Rb2NiFeS4 (Fddd) by HSE06 hybrid DFT → calculated lowest direct bandgap 1.29 eV
BaHgF6 (R-3m) by HSE06 hybrid DFT → calculated lowest direct bandgap 2.49 eV, calculated electronic band gap E<sub>g</sub> with SOC included 2.38 eV
Fr1 La1 S2 (R-3m) by HSE06 hybrid DFT → calculated lowest direct bandgap 3.45 eV, calculated electronic band gap E<sub>g</sub> with SOC included 3.22 eV, calculated direct band gap with SOC 3.35 eV
O8 Sn1 Ti3 (Immm) by GW (G0W0 from r2SCAN) → calculated lowest direct bandgap 3.46 eV, VBM quasiparticle weight Z 0.73, spectral weight of the quasiparticle peak at the CBM 0.75, calculated electronic band gap E<sub>g</sub> with SOC included 3.46 eV, calculated direct band gap with SOC 3.46 eV
Br18 Cs1 Er1 Ta6 (P-31c) by HSE06 hybrid DFT (remark: 4f levels left out) → calculated lowest direct bandgap 1.70 eV, calculated electronic band gap E<sub>g</sub> with SOC included 1.61 eV, calculated direct band gap with SOC 1.61 eV
C18H16O6 (P-1) by HSE06 hybrid DFT → calculated lowest direct bandgap 2.48 eV, calculated electronic band gap E<sub>g</sub> with SOC included 2.12 eV
Ce1 Fr1 S2 (P6<sub>3</sub>/mmc) by HSE06 hybrid DFT → calculated lowest direct bandgap 2.86 eV
C7H5N3S2 (P21/c) by HSE06 hybrid DFT → calculated lowest direct bandgap 2.89 eV, calculated electronic band gap E<sub>g</sub> with SOC included 2.81 eV
Cl2 S2 Sr3 (C2/m) by HSE06 hybrid DFT → calculated lowest direct bandgap 4.53 eV, calculated electronic band gap E<sub>g</sub> with SOC included 4.25 eV
Ac1 Pu2 Se6 Tl3 (C2/m) by r2SCAN+rVV10 → calculated lowest direct bandgap 0.85 eV, calculated electronic band gap E<sub>g</sub> with SOC included 0.70 eV
Ba2 Co9 O14 (R-3) by HSE06 hybrid DFT → calculated lowest direct bandgap 3.23 eV
C10H17N3O4 (P21) by HSE06 hybrid DFT → calculated lowest direct bandgap 6.21 eV, calculated electronic band gap E<sub>g</sub> with SOC included 6.19 eV
Rb1 S2 Tb1 (R-3m) by HSE06 hybrid DFT (remark: 4f levels left out) → calculated lowest direct bandgap 3.87 eV
In1 Lu1 O3 (Pnma) by HSE06 hybrid DFT → calculated lowest direct bandgap 4.11 eV, calculated electronic band gap E<sub>g</sub> with SOC included 4.10 eV
CsSmGeS4 (P212121) by HSE06 hybrid DFT (remark: 4f levels left out) → calculated lowest direct bandgap 3.58 eV
B1 Cl1 O7 Tm4 (P2<sub>1</sub>/c) by HSE06 hybrid DFT (remark: 4f levels left out) → calculated lowest direct bandgap 6.53 eV
hexagonal WO<sub>3</sub> (P6/mmm) by GW (G0W0 from r2SCAN) → calculated lowest direct bandgap 2.38 eV, VBM quasiparticle weight Z 0.70, spectral weight of the quasiparticle peak at the CBM 0.78, calculated electronic band gap E<sub>g</sub> with SOC included 1.51 eV, calculated direct band gap with SOC 2.36 eV [experimental value: WO3 (P21/c): smallest direct gap 3.5 eV (direct optical gap, photoelectrochemical); WO3 (hexagonal, P6/mmm): band gap 2.74 eV (nanostructure, UV-vis diffuse reflectance)]
Ge1 La3 Ni1 S7 (P1) by HSE06 hybrid DFT → calculated lowest direct bandgap 2.28 eV
C<sub>8</sub>H<sub>13</sub>BaCoNO<sub>10</sub> (P-1) by r2SCAN+U+rVV10 → calculated lowest direct bandgap 4.12 eV
Al1 Ca2 O6 Rh1 (C2/m) by HSE06 hybrid DFT → calculated lowest direct bandgap 0.89 eV
Ba1 F6 Ni1 (R-3m) by GW (G0W0 from r2SCAN) → calculated lowest direct bandgap 5.14 eV, VBM quasiparticle weight Z 0.71, spectral weight of the quasiparticle peak at the CBM 0.73, calculated electronic band gap E<sub>g</sub> with SOC included 5.11 eV, calculated direct band gap with SOC 5.14 eV
Al2 Se1 Si1 (I-42d) by GW (G0W0 from r2SCAN) → calculated lowest direct bandgap 2.25 eV, VBM quasiparticle weight Z 0.76, spectral weight of the quasiparticle peak at the CBM 0.79, calculated electronic band gap E<sub>g</sub> with SOC included 2.05 eV, calculated direct band gap with SOC 2.20 eV
BaYCuCoO5 (P4/nmm) by r2SCAN+U → calculated lowest direct bandgap 1.39 eV
Ag1 Nb1 O3 (R3c) by HSE06 hybrid DFT → calculated lowest direct bandgap 3.56 eV, calculated electronic band gap E<sub>g</sub> with SOC included 3.40 eV [experimental value: Ag1 Nb1 O3 (Pbcm): optical gap 2.8 eV (roughly, at an unstated temperature, by optical absorption, on a polycrystal); Ag1 Nb1 O3 (phase not stated): band gap 2.9 eV]